Simulation summary

With r2SCAN+rVV10, we obtain for CsSmS2 (R-3m) (remark: without LO-TO splitting) a top zone-centre optical mode of 270 cm⁻¹.
Calculations on ZrTi2N4 (Cmcm) with r2SCAN (remark: has imaginary modes; without LO-TO splitting) yield a top zone-centre optical mode of 726 cm⁻¹.
Calculations on NH4Co(HCO2)Cl2 (C2/c) with r2SCAN+U+rVV10 (remark: without LO-TO splitting) yield a top zone-centre optical mode of 3407 cm⁻¹.
Calculations on ordered Cd0.5Zn0.5S (P-4m2) with r2SCAN (remark: without LO-TO splitting) yield a top zone-centre optical mode of 308 cm⁻¹.
In experiments on MnTiO3 (R-3), the highest zone-centre phonon is 684 cm⁻¹ (ilmenite, ceramic, 300 K, Raman spectroscopy). With r2SCAN+U, we obtain for pyrophanite (MnTiO3) (remark: without LO-TO splitting) a top zone-centre optical mode of 676 cm⁻¹.
With r2SCAN, we obtain for HgAl2Se4 (Fd-3m) (remark: without LO-TO splitting) a top zone-centre optical mode of 371 cm⁻¹.
Calculations on Ti5CN4 (R-3m) with r2SCAN (remark: without LO-TO splitting) yield a top zone-centre optical mode of 676 cm⁻¹.
Calculations on Cu2CoSiO5 (C2/m) with r2SCAN+U (remark: without LO-TO splitting) yield a top zone-centre optical mode of 965 cm⁻¹.